Calculated properties

Experimentally, Sb2SeTe2 (R-3m) has a volume of 30.32 Å³/atom (302 K, diffraction). r²SCAN predicts that Sb₂SeTe₂ (Immm, no. 71) has a volume of 32 Å^3/atom.